Crystal; Space group; System; Theory; Remark; Result; measured
alpha-aluminum trihydride; -; [0001] axis strained uniaxially by +1%; GW (G0W0 from PBE); -; calculated min. direct gap 4.289 eV; unstrained AlH3 (R-3c): optical gap 3.72 eV (powder, UV-vis diffuse reflectance absorption edge)
ordered Al2S1.5Se1.5; P2/m, #10; [100] axis strained uniaxially by +0.75%; HSE06@PBE; -; calculated min. direct gap 1.386 eV; -
Mo2S2SeTe; P3m1, #156; +1.2% (0001) biaxial strain; PET-OMat-S+D3(BJ) (machine-learned potential); -; "ΔE vs. the undeformed cell 3.705 meV atom⁻¹; mean biaxial stress (tension positive) 2.538 GPa"; -
Hf3Ta3C4; P3m1, #156; -; DFT-PBEsol; -; density of electronic states g(E) within roughly 0.2 eV on either side of the Fermi level 0.473 states/eV per atom; -
Ba2SrTi3O9; P4mm, #99; -1.5% (100) biaxial strain; MACE-MPA-0 (machine-learned potential); -; V/N 12.8 Å³/atom; -
Bi2O2Te; R3m; at 2 GPa; rev-vdW-DF2; -; calculated min. direct gap 0.424 eV; -
L12 Ni3Fe; Pm-3m; +2% biaxial strain in the (001) plane; SevenNet-l3i5 (machine-learned potential); -; V/N 11.2 Å³/atom; unstrained Ni3Fe (Pm-3m): volume 11.14 Å³/atom (diffraction)
TiW; Cmmm, #65; [001] axis strained uniaxially by +3.6%; DFT (LDA); without LO-TO splitting; highest Γ-point phonon frequency 236 1/cm; -